- Sr2AlNbO6 in I4/m: optPBE-vdW (remark: doubtful) formation energy -3.29 eV/atom
- 2H-MoTe2 in P63/mmc: M08-HX calculated direct band gap 3.364 eV [lab value: smallest direct gap 1.06 eV (spectroscopic ellipsometry)]
- Ba4Tl3InBi4 in Cm: r2SCAN formation energy -0.75 eV/atom
- Ca2Rh3Cd in R-3m: HSE06 single-crystal elastic constant C33 188.6 GPa, single-crystal elastic constant C44 37.08 GPa, Poisson's ratio from the Hill-averaged bulk and shear moduli 0.323, v_L (polycrystal) 4.704 km/s, shear sound speed (polycrystalline) 2.405 km/s, Debye temperature from elastic constants 300.7 K
- SnSi6C in P-42m: MACE-MPA-0 (machine-learned potential) mean atomic volume 18.8 Å³/atom
- CuIn3P2Te2 in P-4m2: r2SCAN formation energy -0.36 eV/atom
- HfVSnS6 in R3: r2SCAN+D3(BJ) calculated density 4.721 g cm⁻³, mean nearest-neighbour (NN) spacing 2.409 Å, a 6.188 Å, cell parameter along the c axis 17.20 Å, average distance from the V site to its 6 nearest neighbors 2.391 Å
- KLiCdO2 in P3m1: r2SCAN orientation-averaged phonon thermal conductivity at 300 K 3.468 W/(m K), basal-plane (⊥ c) lattice thermal conductivity at T = 300 K 3.765 W/(m K), lattice thermal conductivity κ_L along c at 300 K 2.874 W/(m K), average κ_L at 300 K (isotopically pure) 3.497 W/(m K)
- BaCoNiSb2 in I-4m2: SevenNet-0 (machine-learned potential) lowest zone-centre optic mode frequency (negative when imaginary) -38.28 1/cm
- CaScZn4 in Pmmm, -2% biaxial strain parallel to (001): HSE06 mean atomic volume 18.9 Å³/atom
- RbNaPH in P3m1: WC (remark: without LO-TO splitting) highest optical phonon frequency at Γ 2107 1/cm
- δ-AuSn in P6_3/mmc: r2SCAN lowest zone-centre optic mode frequency (negative when imaginary) 48.96 1/cm, phonon-limited in-plane resistivity ρ_ab at 300 K 10.78 uOhm cm, c-axis electron-phonon resistivity at 300 K 14.86 uOhm cm, dimensionless electron–phonon coupling λ_el-ph 0.541, mean free path l_e of conduction electrons at 300 K 9.765 nm [lab value: resistivity 8 μΩ cm (298 K), resistivity 11.1 μΩ cm (298 K)]
- InGa6P7 in R3m, -1% biaxial strain parallel to (0001): HSE06 calculated direct band gap 2.133 eV, energy difference ΔE with respect to the unstrained lattice 2.584 meV atom⁻¹, mean in-plane stress σ_∥ (positive = tensile) -1.990 GPa
- LiBa2AgSb2 in P-6m2: PBEsol (remark: doubtful) ε(0) 24.2
- LiInGeF6 in P312: PET-MAD-S 1.6 (machine-learned potential) mean atomic volume 15.2 Å³/atom
- AgCu2Al in Pmm2: PET-OMat-S (machine-learned potential) formation energy -0.07 eV/atom